Simulation summary

When Rb2S (Fm-3m) at ambient pressure is measured, the volume is 37.31 Å³/atom (diffraction). GGA-PBEsol predicts that antifluorite dirubidium sulfide (pressurized to 4 GPa) has an average volume per atom of 32 Å³/atom.
PET-OMAD-S (machine-learned potential) gives BiScAl2N4 (R-3m) an average volume per atom of 11 Å³/atom.
GGA-PBEsol gives YTi<sub>2</sub>N (P6<sub>3</sub>/mmc) an average volume per atom of 16 Å³/atom.
GGA-PBEsol gives ZrTiC2 (P4/mmm) an average volume per atom of 11 Å³/atom.
PET-OMAD-S (machine-learned potential) gives SnNi<sub>2</sub>Ag (Fm-3m) an average volume per atom of 14 Å³/atom.
In the lab, unstrained Li2O (Fm-3m) shows a volume of 8.22 Å³/atom (diffraction). DFT-LDA predicts that antifluorite dilithium oxide (biaxially strained by -2% in the (001) plane) has an average volume per atom of 8 Å³/atom.
EAM (force field) gives PtAg3 (Pmmm) an average volume per atom of 16 Å³/atom.
GGA-PBEsol gives GaBAs2 (I-42d) an average volume per atom of 18 Å³/atom.
Experiment gives K2Se (Fm-3m) a volume of 37.69 Å³/atom (diffraction). GGA-PBE predicts that antifluorite dipotassium selenide (Fm-3m) has an average volume per atom of 39 Å³/atom.
AM05 gives K<sub>2</sub>CsP (Fm-3m) an average volume per atom of 34 Å³/atom.
Experimentally, unstrained ZnTe (P63mc) has a volume of 27.59 Å³/atom (diffraction). GGA-PBEsol predicts that wurtzite ZnTe (P63mc) (+2.4% uniaxial strain along [0001]) has an average volume per atom of 28 Å³/atom.
When OsO2 (P42/mnm) at ambient pressure is measured, the volume is 10.75 Å³/atom (diffraction). GGA-PBE predicts that rutile-type osmium(IV) oxide (pressurized to 2.5 GPa) has an average volume per atom of 11 Å³/atom.